Calculated properties

WMoS3Te (P3m1), -3% biaxial strain in the (0001) plane by PBE0@PBE → theoretical smallest direct gap 2.223 eV
cubic ordered Si0.25Ge0.75C (No. 215) by GFN1-xTB (tight binding) → theoretical smallest direct gap 2.994 eV
InGaB2N4 (P3m1) by hybrid DFT (HSE06) → theoretical smallest direct gap 2.020 eV
cubic aluminum phosphide by GW (G0W0@PBE) → theoretical smallest direct gap 4.221 eV; vs measured: smallest direct gap = 3.6 eV (cubic, 4.2 K, at Γ point)
orthorhombic HfSi2O6 (No. 21) by HSE06@PBE → theoretical smallest direct gap 6.899 eV
tetragonal InGa3Al2N6 (No. 115), (110) in-plane biaxial strain of -1.5% by HSE06@PBE → theoretical smallest direct gap 2.542 eV
CaAl2HfO6 (R32) by SCAN → theoretical smallest direct gap 4.276 eV
tetragonal WTeMo2O12 (No. 107), (001) in-plane biaxial strain of +3% by DFT (PBE) → theoretical smallest direct gap 0.479 eV
trigonal ordered Ge0.25Si0.75 (No. 156) by PBE0 → theoretical smallest direct gap 1.916 eV
rhombohedral magnesium metasilicate (MgSiO3) (No. 155) by GW (G0W0@PBEsol) → theoretical smallest direct gap 7.728 eV; vs measured: MgSiO3 (enstatite, Pbca): band gap = 8.8 eV (300 K, normal-incidence specular reflectance)
LiNbO3-type lithium tantalate by GW (G0W0@PBE) → theoretical smallest direct gap 5.221 eV; vs measured: smallest direct gap = 4.9 eV (298 K)
sphalerite zinc telluride, -1.5% biaxial strain parallel to (001), zero out-of-plane strain by HSE06@PBE → theoretical smallest direct gap 2.052 eV; vs measured: unstrained ZnTe (F-43m): band gap = 2.39 eV (2 K)